Simulation summary

We ran r2SCAN meta-GGA on hexagonal lanthanum indate [P63/mmc, no. 194] (-2% [11-20] uniaxial strain) and found that its static permittivity is 19.2. Experiment gives unstrained LaInO3 (orthorhombic perovskite, Pnma) a static permittivity of 23.7 (single crystal).
When Mg2Hg3Se3Te2 [R3m] is calculated with B3PW91, the computed band gap is 0.34 eV.